First-principles data

When Ag2GaAlO4 [Pmma, No. 51] is calculated with r2SCAN+D3(BJ)-ATM, the volume is 11.4 Å^3/atom.
When Ti8CuRuRh2 [I4/mmm] is calculated with PBEsol, the volume is 14.8 Å^3/atom.
We ran EAM (force field) on TaCu [P-6m2, No. 187] and found that its volume is 14.3 Å^3/atom.
When Pd5SnSe2 [I4/mmm, No. 139] ((001) biaxial strain, ε = +1.5%) is calculated with r2SCAN+D3(BJ)-ATM, the volume is 18.3 Å^3/atom.
Experiment gives TaTe4 (P4cc) a volume of 28.89 Å³/atom (diffraction). We ran PET-OMAD-S (machine-learned potential) on TaTe4 [P4/mcc, No. 124] and found that its volume is 28.8 Å^3/atom.
We ran HISS on ScZrGa [P4/nmm, No. 129] and found that its volume is 20.7 Å^3/atom.
When LiGeP [P3m1, No. 156] is calculated with LDA, the volume is 18.2 Å^3/atom.
We ran r2SCAN+D3(BJ) on VSnSSe3 [Cm] and found that its volume is 22.8 Å^3/atom.
We ran r2SCAN+SOC on MgRhCuZn [Pmmm, No. 47] and found that its volume is 13.7 Å^3/atom.
We ran r2SCAN+SOC on InCdBiBr5Cl [P1, No. 1] and found that its volume is 35.5 Å^3/atom.
When YAgSeS [P3m1, No. 156] ((0001) biaxial strain, ε = -1%) is calculated with CHGNet 0.3.0 (machine-learned potential), the volume is 25.1 Å^3/atom.
When CsNaLiLaI6 [R3, No. 146] is calculated with r2SCAN, the volume is 43.7 Å^3/atom.